First-principles data

Compound & Symmetry & Case & expt. & Functional & Remark & top zone-centre optical mode [1/cm] \\
\hline
MoZrCN & R3m, No. 160 & - & - & DFT-LDA & without LO-TO splitting & 660 \\
WTa & Cmmm, No. 65 & +1.5% uniaxial deformation along [100] & - & PET-OMAD-S (machine-learned potential) & without LO-TO splitting & 193 \\
hafnium(IV) silicate & I4$_1$/a, No. 88 & constrained to the HfGeO$_4$ lattice & unstrained HfSiO4 (I41/amd): highest zone-centre phonon = 1022 cm⁻¹ (powder, Raman spectroscopy) & SevenNet-0+D3(BJ) (machine-learned potential) & without LO-TO splitting & 780 \\
K4PtNiH4 & P4/mmm & -1% uniaxial strain along [110] & - & MACE-MPA-0+D3(BJ) (machine-learned potential) & without LO-TO splitting & 1959 \\
MoTaGeSi$_3$ & P4mm, No. 99 & - & - & PET-OMat-S (machine-learned potential) & without LO-TO splitting & 361 \\
zirconium(IV) telluride & - & freestanding sheet & - & DFT-LDA & without LO-TO splitting & 220 \\
hcp elemental ruthenium & - & (0001) biaxial strain, ε$_∥$ = +2.25%, ε$_⊥$ = 0 & - & DFT (PBEsol) & without LO-TO splitting & 252 \\
yttrium orthoniobate & Cmmm, No. 65 & 1.5 GPa & YNbO4 (M fergusonite (monoclinic), C2/c) at ambient pressure: highest zone-centre phonon = 815 cm⁻¹ (powder, Raman-active modes only, Raman spectroscopy) & DFT (PBEsol) & without LO-TO splitting & 793 \\
zinc-blende boron monophosphide & - & (001) biaxial strain, ε$_∥$ = +3%, ε$_⊥$ = 0 & unstrained BP (zinc blende, F-43m): highest zone-centre phonon = 794 cm⁻¹ (300 K, Raman scattering) & DFT-LDA & without LO-TO splitting & 783 \\
PbSn$_2$Si$_5$ & P$\bar{4}$2m, No. 111 & - & - & DFT-LDA & without LO-TO splitting & 433 \\
Co$_3$Rh$_3$W$_2$ & Amm2, No. 38 & - & - & SevenNet-l3i5 (machine-learned potential) & without LO-TO splitting & 240 \\
Fe$_2$CaP$_2$ & I4/mmm, No. 139 & - & - & PET-OMat-S (machine-learned potential) & without LO-TO splitting & 413 \\
Ir$_2$TiZn & Fm$\bar{3}$m, No. 225 & - & - & r2SCAN meta-GGA & without LO-TO splitting & 253 \\
PtSnS$_4$ & - & freestanding sheet & - & DFT (PBE) & without LO-TO splitting & 326 \\
NiPtFe$_2$ & P3m1, No. 156 & - & - & PET-OMat-S (machine-learned potential) & without LO-TO splitting & 280 \\
VTa$_3$Se$_{16}$I$_2$ & F222, No. 22 & - & - & PET-OMat-S (machine-learned potential) & without LO-TO splitting & 313 \\